DFT results

According to EAM (force field), L12 FePd3 (Pm-3m) has an arithmetic mean of the Voigt and Reuss shear moduli of 58.63 GPa, an aggregate Young's modulus Y (VRH) of 160.0 GPa, an elastic tensor component C11 of 242.2 GPa, an elastic tensor component C12 of 174.0 GPa, an elastic tensor component C44 of 84.30 GPa and a Poisson's ratio (Voigt–Reuss–Hill average) of 0.364. Measurements on it find a C11 of 206 GPa (L12 ordered (Cu3Au type), 80 K) and a C44 of 90 GPa (L12 ordered (Cu3Au type), 80 K). At the PET-OMat-S (machine-learned potential) level, cubic PtLi4 (Im-3m) shows an arithmetic mean of the Voigt and Reuss shear moduli of 14.66 GPa, an aggregate Young's modulus Y (VRH) of 38.27 GPa, an elastic tensor component C11 of 54.92 GPa, an elastic tensor component C12 of 21.79 GPa, an elastic tensor component C44 of 13.51 GPa and a Poisson's ratio (Voigt–Reuss–Hill average) of 0.306. At the revPBE level, tetragonal TaO2F (tantalum dioxide fluoride) (P42/mmc) (at 4.5 GPa) shows a calculated energy gap of 2.17 eV. Measurements on TaO2F (perovskite-type with empty A site, Pm-3m) at ambient pressure find a band gap of 4.1 eV (powder, diffuse reflectance). At the LDA level, trigonal PdCo2Si6 (P-3m1) (-4.5% biaxial strain in the (10-10) plane, other dimensions held) shows a mean density of states in a window of roughly ±0.2 eV centred on E_F of 0.243 states/eV per atom, an E_strain of 72.74 meV atom⁻¹ and a ⟨σ_∥⟩ (tension positive) of -21.58 GPa.